DFT results

Q: What does HSE12s give for MoW₂N₃ (R32)?
A: The near-Fermi-level density of states (DOS, window half-width ≈ 0.2 eV) is 0.429 states/eV per atom, the shear modulus (VRH average) is 205.1 GPa, the E_VRH is 530.6 GPa, the elastic stiffness coefficient c11 is 733.8 GPa, the elastic stiffness coefficient c12 is 209.2 GPa and the elastic stiffness coefficient c13 is 294.6 GPa.

Q: What does vdW-DF-cx give for Mn₂FeSi (P4/mmm)?
A: The near-Fermi-level density of states (DOS, window half-width ≈ 0.2 eV) is 0.957 states/eV per atom, the mean carrier speed at the Fermi energy is 2.693 10⁵ m/s, the spin polarization near the Fermi level is -14.75 % and the largest local magnetic moment (spin contribution) is 1.991 μ_B.

Task: estimate the optB88-vdW result for CrNiP (P6̄2m).
Answer: near-Fermi-level density of states (DOS, window half-width ≈ 0.2 eV) 0.753 states/eV per atom, spin polarization near the Fermi level 27.92 % and largest local magnetic moment (spin contribution) 2.454 μ_B

Task: estimate the r²SCAN result for AuSnSb₂ (Cmmm) (under an applied pressure of 1 GPa).
Answer: near-Fermi-level density of states (DOS, window half-width ≈ 0.2 eV) 0.425 states/eV per atom and mean carrier speed at the Fermi energy 9.769 10⁵ m/s

Q: What does BEEF-vdW give for CaCu₂Si (R3̄m)?
A: The near-Fermi-level density of states (DOS, window half-width ≈ 0.2 eV) is 0.336 states/eV per atom and the mean carrier speed at the Fermi energy is 6.780 10⁵ m/s.

Q: What does HSE give for Ti₂TaMoC₄ (P2/m)?
A: The near-Fermi-level density of states (DOS, window half-width ≈ 0.2 eV) is 0.272 states/eV per atom.

Task: estimate the r²SCAN result for TiNbCN (P21/m).
Answer: near-Fermi-level density of states (DOS, window half-width ≈ 0.2 eV) 0.319 states/eV per atom

Task: estimate the r²SCAN result for D022-Mn₃Ga.
Answer: near-Fermi-level density of states (DOS, window half-width ≈ 0.2 eV) 0.524 states/eV per atom, mean carrier speed at the Fermi energy 3.324 10⁵ m/s, spin polarization near the Fermi level -68.04 % and largest local magnetic moment (spin contribution) 3.777 μ_B
When it is measured, the ordered moment is 3 μB (powder, for Mn, neutron diffraction).

Task: estimate the r²SCAN result for ScAgSn (F4̄3m).
Answer: near-Fermi-level density of states (DOS, window half-width ≈ 0.2 eV) 0.116 states/eV per atom

Q: What does GGA-PBEsol give for ordered MoGe₀.₅Si₁.₅ (P4mm)?
A: The near-Fermi-level density of states (DOS, window half-width ≈ 0.2 eV) is 0.098 states/eV per atom, the shear modulus (VRH average) is 181.0 GPa, the E_VRH is 421.1 GPa, the ħω_p (directional average) is 2.328 eV, the bare in-plane plasma frequency ωp,ab is 2.139 eV and the c-axis Drude plasma frequency is 2.666 eV.

Q: What does WC give for Sr₂Au₃Ge (R3̄m) (under biaxial strain of -0.75% in the (0001) plane)?
A: The near-Fermi-level density of states (DOS, window half-width ≈ 0.2 eV) is 0.420 states/eV per atom.

Q: What does HISS give for NbTiSi2 (Pmn21)?
A: The near-Fermi-level density of states (DOS, window half-width ≈ 0.2 eV) is 0.378 states/eV per atom.

Q: What does AM05 give for Zr₃VN₄ (Pmm2) (in the Zr₃TiN₄ lattice)?
A: The near-Fermi-level density of states (DOS, window half-width ≈ 0.2 eV) is 0.505 states/eV per atom.

Task: estimate the rev-vdW-DF2 result for YNbSn (P4/nmm).
Answer: near-Fermi-level density of states (DOS, window half-width ≈ 0.2 eV) 1.095 states/eV per atom

Q: What does MS-B86bl give for HfLu₂Au (P4/mmm)?
A: The near-Fermi-level density of states (DOS, window half-width ≈ 0.2 eV) is 0.833 states/eV per atom and the mean carrier speed at the Fermi energy is 3.485 10⁵ m/s.

Task: estimate the LDA result for WNi₈ (I4/mmm).
Answer: near-Fermi-level density of states (DOS, window half-width ≈ 0.2 eV) 1.147 states/eV per atom

Task: estimate the r²SCAN result for Al₃BAs₃Sb (P3m1) (in the Al₃BP₃Sb lattice).
Answer: near-Fermi-level density of states (DOS, window half-width ≈ 0.2 eV) 0.105 states/eV per atom

Task: estimate the HSE03 result for Ir₂MgAl (P4/mmm).
Answer: near-Fermi-level density of states (DOS, window half-width ≈ 0.2 eV) 0.201 states/eV per atom, mean carrier speed at the Fermi energy 10.82 10⁵ m/s, shear modulus (VRH average) 120.1 GPa, E_VRH 299.6 GPa, elastic stiffness coefficient c11 363.1 GPa and elastic stiffness coefficient c12 129.3 GPa

Task: estimate the LDA+SOC result for CdY2Ag (P4/mmm) (on the lattice of MgY2Ag).
Answer: near-Fermi-level density of states (DOS, window half-width ≈ 0.2 eV) 1.036 states/eV per atom and mean carrier speed at the Fermi energy 2.725 10⁵ m/s

Task: estimate the rSCAN result for hexagonal molybdenum phosphide (+3% (112̄0) biaxial strain, out-of-plane dimension fixed).
Answer: near-Fermi-level density of states (DOS, window half-width ≈ 0.2 eV) 0.412 states/eV per atom and mean carrier speed at the Fermi energy 5.936 10⁵ m/s

Q: What does LDA give for ordered PdIn₀.₅Ga₀.₅ (Fm3̄m)?
A: The near-Fermi-level density of states (DOS, window half-width ≈ 0.2 eV) is 0.365 states/eV per atom and the mean carrier speed at the Fermi energy is 8.960 10⁵ m/s.

Task: estimate the vdW-DF result for Ta3GeC (Cmcm).
Answer: near-Fermi-level density of states (DOS, window half-width ≈ 0.2 eV) 0.388 states/eV per atom

Task: estimate the vdW-DF2 result for LuY2Cu (P4/mmm).
Answer: near-Fermi-level density of states (DOS, window half-width ≈ 0.2 eV) 1.399 states/eV per atom and mean carrier speed at the Fermi energy 2.593 10⁵ m/s

Task: estimate the HSE result for Zr2Se (P63/mmc) (+1.5% biaxial strain in the (11-20) plane).
Answer: near-Fermi-level density of states (DOS, window half-width ≈ 0.2 eV) 0.422 states/eV per atom, E_strain 6.381 meV/atom and mean in-plane stress σ∥ (positive = tensile) 3.295 GPa